Calculations on CuAlCr2Se6 (R3, No. 146) with MACE-MPA-0 (machine-learned potential) yield a lowest optical phonon frequency at Γ (imaginary shown as negative) of 69.85 1/cm.

In the lab, unstrained SiO2 (P42/mnm) shows an optical gap of 8.75 eV (single crystal, 290 K, optical absorption threshold). Calculations on SiO2 (C2221, No. 20) (+3% [001] uniaxial strain) with HSE06@PBE yield a calculated smallest valence-to-conduction band gap at the same k-point of 7.458 eV.

Calculations on TiTa2Nb2N5 (C2/m) (+2% biaxial strain in the (010) plane) with DFT-PBEsol yield a density of states within about 0.2 eV of the Fermi energy of 0.361 states/eV per atom, an energy relative to the unstrained structure of 17.43 meV per atom and a mean biaxial stress (tension positive) of 12.76 GPa.

With PET-OMAD-S (machine-learned potential), we obtain for Pb6Hg2S3Se5 (Pm) a lowest optical phonon frequency at Γ (imaginary shown as negative) of 14.19 1/cm.

With LDA+U, we obtain for CdCoF4 (P4/mmm, No. 123) a magnetic moment of 0.00 μB per atom.

Calculations on CrTaC2 (R-3m) (spins alternating (11-20) planes) with DFT-PBE yield a density of states within about 0.4 eV of the Fermi energy of 0.275 states/eV per atom, a maximum site-projected spin moment of 2.281 μB and an energy relative to the FM-initialized state of -24.99 meV per Cr atom.

With DFT-PBE, we obtain for PbVCO (P3m1, No. 156) a N(EF) of 0.180 states/eV per atom and a mean magnitude of the group velocity on the Fermi surface of 5.593 10⁵ m/s.

With AM05, we obtain for Si5GeN8 (Pm, No. 6) ((100) plane strained biaxially by -1.6%) a directional harmonic mean hole mass ⟨1/mh*⟩⁻¹ of 1.066 m₀.

With r2SCAN+D4, we obtain for InGaSeTe (P-6m2, No. 187) (remark: doubtful: it includes the strain energy of another functional's geometry) an enthalpy of formation of -0.54 eV atom⁻¹.

In experiments on IrMn (P4/mmm), the volume is 13.53 Å³/atom (diffraction). With SCAN, we obtain for IrMn (P4/mmm, No. 123) a V/N of 12.9 Å^3/atom.

With RPBE, we obtain for an ultrathin sheet of GeSb2S4 (biaxial in-plane strain ε = -0.5%) (remark: doubtful) an EA of 4.64 eV.

In experiments on BaTiO3 (Amm2), a = 3.99, b = 5.669, c = 5.682 Å (diffraction, on the paper's own axes). In experiments on BaTiO3 (tetragonal, P4mm), the density is 5.9988 g/cm³ (single crystal, 298 K). Calculations on orthorhombic perovskite BaTiO3 with DFT-PBE yield a lattice parameter a of 3.982 Å, a b-axis length of 5.807 Å, a c lattice constant of 5.859 Å, a crystal density of 5.716 g/cc, an average distance from each atom to its closest neighbor of 2.069 Å and a shortest Ba nearest-neighbour distance of 2.792 Å.

Calculations on La2RuScO6 (P4/mmm, No. 123) (at p = 3 GPa) with LAK yield a magnetic moment of 0.10 μB per atom.

Calculations on NbW2CN2 (P-6m2, No. 187) with LDA (VWN) yield a density of states within about 0.2 eV of the Fermi energy of 0.286 states/eV per atom.

Calculations on Nb2AlC MAX phase (P63/mmc) with DFT-r2SCAN yield a density of states within about 0.2 eV of the Fermi energy of 0.376 states/eV per atom.

As measured, PdFe (P4/mmm) has an ordered moment of 2.9 μB (for Fe, neutron diffraction). Calculations on PdFe (R-3m, No. 166) with DFT (LDA) yield a density of states within about 0.2 eV of the Fermi energy of 0.836 states/eV per atom, a mean magnitude of the group velocity on the Fermi surface of 3.955 10⁵ m/s, a spin polarization near the Fermi level of -67.35 % and a maximum site-projected spin moment of 2.815 μB.

Calculations on KLaO2 (R-3m, No. 166) ((10-10) plane strained biaxially by +3.6%, remaining dimensions unchanged) with DFT (LDA) yield an average distance from each atom to its closest neighbor of 2.539 Å, a shortest K nearest-neighbour distance of 2.875 Å and a largest K–ligand distance in the first coordination shell of 2.929 Å.

Calculations on Ni2GeSi (Pmc21, No. 26) ((001) plane strained biaxially by -2.4%) with DFT-PBEsol yield a calculated Eg of 0.00 eV.

Calculations on Ta3NbC4 (C2/m, No. 12) (C2/m-ordered, unlike-pair fraction 46%) with DFT-PBE yield an enthalpy of formation of -0.64 eV atom⁻¹.

Calculations on IrCuNiAl3 (P4mm, No. 99) with PET-OMat-S (machine-learned potential) yield a bulk modulus B of 160 GPa.

With DFT-PBE, we obtain for Ni2Ge (P63/mmc, No. 194) (at p = 6 GPa) a density of states within about 0.2 eV of the Fermi energy of 0.575 states/eV per atom.

With MACE-MPA-0 (machine-learned potential), we obtain for Al4HfZrC5 (R3m) (-0.8% biaxial strain in the (0001) plane) a V/N of 11.9 Å^3/atom.

Calculations on CaMn2As2 (P-3m1, No. 164) with DFT-PBEsol yield a maximum site-projected spin moment of 3.491 μB.

Calculations on Sr3LaCr2O8 (Amm2, No. 38) with DFT-r2SCAN yield a magnetic moment of 0.05 μB per atom.